First-principles data

[DFT (r2SCAN)] Y4SnTe4 [C2/m]: formation energy = -1.54 eV/atom
[r2SCAN+rVV10] PtNi3 [I4/mmm]: formation energy = -0.09 eV/atom
[DFT (r2SCAN)] Ca2PtNi3 [R-3m]: formation energy = -0.41 eV/atom
[DFT (PBEsol)] Li8Ag [I4/mmm]: formation energy = -0.06 eV/atom
[MS-PBEl] Hf3NbSe8 [P-6m2] (remark: doubtful: it includes the strain energy of another functional's geometry): formation energy = -1.05 eV/atom
[DFT (PBEsol)] Hf2TaNiSi4 [Pmm2, orthorhombic]: formation energy = -0.43 eV/atom
[DFT (r2SCAN)] Mg3CuTi4N8 [P1]: formation energy = -1.38 eV/atom
[RPA@PBEsol] Hf2OsIn [P4/mmm] (remark: doubtful: it includes the strain energy of another functional's geometry): formation energy = -0.35 eV/atom
[DFT (PBEsol)] Cs2WF5 [P4/mmm, tetragonal] (remark: doubtful: a missing or small moment may come from starting with too little spin, or none): formation energy = -2.29 eV/atom
[hybrid DFT (HSE06)] Ta2Ru4CoNi [P4/mmm, tetragonal] (remark: doubtful: it includes the strain energy of another functional's geometry): formation energy = -0.21 eV/atom
[revTPSS] RbFeCl3 [Pm-3m, cubic] (remark: doubtful: it includes the strain energy of another functional's geometry): formation energy = -1.21 eV/atom
[MS-B86bl] TaPd8 [I4/mmm, tetragonal]: formation energy = -0.34 eV/atom
[hybrid DFT (HSE06)] Cs3SO4H [P-43m, cubic]: formation energy = -1.57 eV/atom
[SevenNet-0+D3(BJ) (machine-learned potential)] C2H6N10O2 [P-1, triclinic] (remark: doubtful: it relaxed to a cell whose proportions differ from the given one's by over 8%): formation energy = -0.07 eV/atom [measured: formation enthalpy = 425.7 kJ/mol, or 0.2206 eV/atom (oxygen bomb combustion calorimetry)]
[PET-OMat-S (machine-learned potential)] Ag6Cu3AlIn2 [C2/m]: formation energy = 0.01 eV/atom
[MACE-MPA-0 (machine-learned potential)] MgNi6Ga [P4/mmm]: formation energy = -0.18 eV/atom